crystal  symmetry  system  experiment  method  remark  result
Nb$_{3}$V$_{3}$SnGe  Pmm2, no. 25  -  -  PET-OMat-S (machine-learned potential)  -  incompressibility 147 GPa
hexagonal Laves phase ScFe$_{2}$  -  -1% equibiaxial strain in (0001)  unstrained ScFe2 (Fd-3m): volume 14.53 Å³/atom (diffraction)  PBEsol  -  volume per atom 13.2 Å3/atom
Na$_{3}$In$_{2}$Cl$_{5}$  C2/m, no. 12  -  -  PBEsol  doubtful: it includes the strain energy of another functional's geometry  ΔH$_{f}$ -1.39 eV/atom
GeSi$_{3}$C$_{3}$Sn  P3m1, no. 156  at a pressure of 12 GPa  -  r2SCAN  -  volume per atom 13.1 Å3/atom